DFT results

| Crystal | Space group | System | experiment | Theory | Remark | Result |
|---|---|---|---|---|---|---|
| ScAlO$_3$ | R-3, no. 148 | - | - | WC | - | mean electron mass 2.47 electron masses |
| FeAl | Pm-3m, no. 221 | -0.8% biaxial strain in the (001) plane | unstrained FeAl (Pm-3m): ordered moment = 0 μB (for Fe) | DFT (r2SCAN) | - | density of states within about 0.2 eV of the Fermi level 1.056 states/eV per atom; mean Fermi velocity 2.955 10⁵ m/s; spin polarisation near the Fermi level -82.73 %; largest spin moment on one atom 0.888 μB |
| SiGe3O8 | Immm | - | - | DFT (PBE) | - | volume 9.2 Å³ per atom |
| W6Mo | Fmmm | - | - | EAM (force field) | - | lowest optical phonon at the zone centre (negative if imaginary) 56.77 cm⁻¹ |
| BiSb3Se2Te4 | - | sheet, -0.5% biaxial strain in its plane | - | DFT (PBE) | - | ionization potential 5.08 eV |
| In3GaAs2Sb2 | R3m | +1% uniaxial strain along [11-20] | - | PET-OMat-S (machine-learned potential) | - | energy relative to the unstrained cell 0.508 meV/atom; uniaxial stress, positive in tension 0.540 GPa |
| CsLiSO | P3m1, no. 156 | - | - | AM05 | - | volume 25.6 Å³ per atom |
| In3GaAl2N6 | Cm | -2.4% biaxial strain in the (001) plane | - | DFT (PBEsol) | - | mean electron mass 0.14 electron masses |
| Si$_2$CGe | Cm, no. 8 | +2.4% uniaxial strain along [100] | - | DFT (LDA) | - | volume 14.7 Å³ per atom |
| MnNiTi2O6 | R3 | under +2.25% shear between [11-20] and [0001] | - | DFT (PBE) | - | mean distance to the nearest neighbour 1.921 Å; shortest distance from Ni to its first shell of neighbours 2.062 Å; longest distance from Ni to its first shell of neighbours 2.152 Å |
| KLi2PS4 | I-42m | - | - | DFT (LDA) | - | bulk modulus 36 GPa |
| Bi2Te2Se | R-3m | -3% biaxial strain in the (0001) plane | - | DFT (LDA) | - | volume 30.7 Å³ per atom |
| CsTlHBr | P4mm, no. 99 | - | - | DFT (r2SCAN) | - | computed band gap 2.14 eV |
| TaZrSi$_2$ | R-3m, no. 166 | +2% biaxial strain in the (0001) plane, other dimensions held | - | WC | doubtful | mean Fermi velocity 5.185 10⁵ m/s |
| Sn$_3$GeO$_8$ | P2, no. 3 | +2% uniaxial strain along [010] | - | DFT (PBEsol) | - | computed smallest direct gap 1.200 eV |
| Co2NiSi6 | P-3m1 | -1% biaxial strain in the (0001) plane | - | DFT (PBEsol) | - | strain normal to the (0001) plane 0.588 % |
| LaTaO4 | P2/c | - | - | hybrid DFT (HSE06) | - | computed band gap 5.50 eV |
| C49-TiSi$_2$ | - | -0.75% biaxial strain in the (001) plane | - | DFT (PBEsol) | doubtful: the average over energy may be far from the value at the Fermi level itself, and can even change the other way | density of states within about 0.2 eV of the Fermi level 0.259 states/eV per atom |
| CoCuAl$_6$ | P-6m2, no. 187 | at 2.5 GPa | - | DFT (PBEsol) | - | lattice constant a 4.192 Å; lattice constant c 7.449 Å; density 4.166 g/cm³; mean distance to the nearest neighbour 2.417 Å; mean distance from the Co site to its 5 nearest neighbours 2.407 Å |
| Li2HgBi | F-43m | - | - | r²SCAN+SOC | - | energy of formation -0.25 eV per atom |
| ZnCdSeTe | P3m1, no. 156 | -1% biaxial strain in the (11-20) plane | - | PBE0@PBE | - | computed band gap 1.63 eV |
| Fe3Li3Se4 | Cm | -3% biaxial strain in the (001) plane | - | DFT (PBEsol) | - | density of states within about 0.2 eV of the Fermi level 0.790 states/eV per atom; spin polarisation near the Fermi level -8.71 %; largest spin moment on one atom 2.672 μB; energy relative to the unstrained cell 8.052 meV/atom; mean in-plane stress, positive in tension -2.486 GPa |
| CdSO4 | I-4 | - | - | DFT (PBE) | doubtful | hole mass (harmonic mean over directions) 4.351 m_e |
| Pb$_2$MgSSe$_2$ | Immm, no. 71 | +3% biaxial strain in the (010) plane | - | DFT (PBEsol) | - | lattice constant a 4.177 Å; lattice constant b 5.923 Å; lattice constant c 12.81 Å; density 6.590 g/cm³; mean distance to the nearest neighbour 2.864 Å; shortest distance from Se to its first shell of neighbours 2.800 Å |
| MnPTe$_3$ | C2/m, no. 12 | - | - | rev-vdW-DF2 | - | density of states within about 0.2 eV of the Fermi level 0.444 states/eV per atom; largest spin moment on one atom 2.450 μB |
| Tl2Cu2SnS4 | Ibam | - | - | DFT (PBE) | - | energy of formation -0.30 eV per atom |
| WPt | Pmma, no. 51 | -3% biaxial strain in the (100) plane | - | DFT (PBE) | - | density of states within about 0.2 eV of the Fermi level 0.669 states/eV per atom; mean Fermi velocity 4.064 10⁵ m/s; energy relative to the unstrained cell 60.01 meV/atom; mean in-plane stress, positive in tension -22.09 GPa |
| GeSi$_2$C$_3$ | P6$_3$mc, no. 186 | -2.4% biaxial strain in the (11-20) plane | - | DFT (PBE) | - | lattice constant a 3.099 Å; lattice constant c 15.08 Å; density 4.293 g/cm³; mean distance to the nearest neighbour 1.873 Å; shortest distance from Si to its first shell of neighbours 1.850 Å; longest distance from Si to its first shell of neighbours 1.906 Å |
| Zr2WMo3N6 | P3m1 | -1% biaxial strain in the (11-20) plane | - | DFT (PBEsol) | - | volume 10.4 Å³ per atom |
| Ti2Zr2MoC5 | R3m | +1.5% biaxial strain in the (0001) plane | - | MACE-MPA-0 (machine-learned potential) | - | volume 11.7 Å³ per atom |
| RuAs$_4$ | P2$_1$/c, no. 14 | -1% biaxial strain in the (100) plane | - | DFT (PBE) | - | lattice constant a 5.129 Å; lattice constant b 5.041 Å; lattice constant c 7.494 Å; density 6.971 g/cm³; mean distance to the nearest neighbour 2.444 Å; shortest distance from As to its first shell of neighbours 2.433 Å |
| SrZrO$_2$Se | P4/mmm, no. 123 | - | - | DFT (PBEsol) | - | density 5.187 g/cm³; mean distance to the nearest neighbour 2.372 Å; lattice constant a 4.160 Å; lattice constant c 5.360 Å; mean distance from the Sr site to its 12 nearest neighbours 3.242 Å |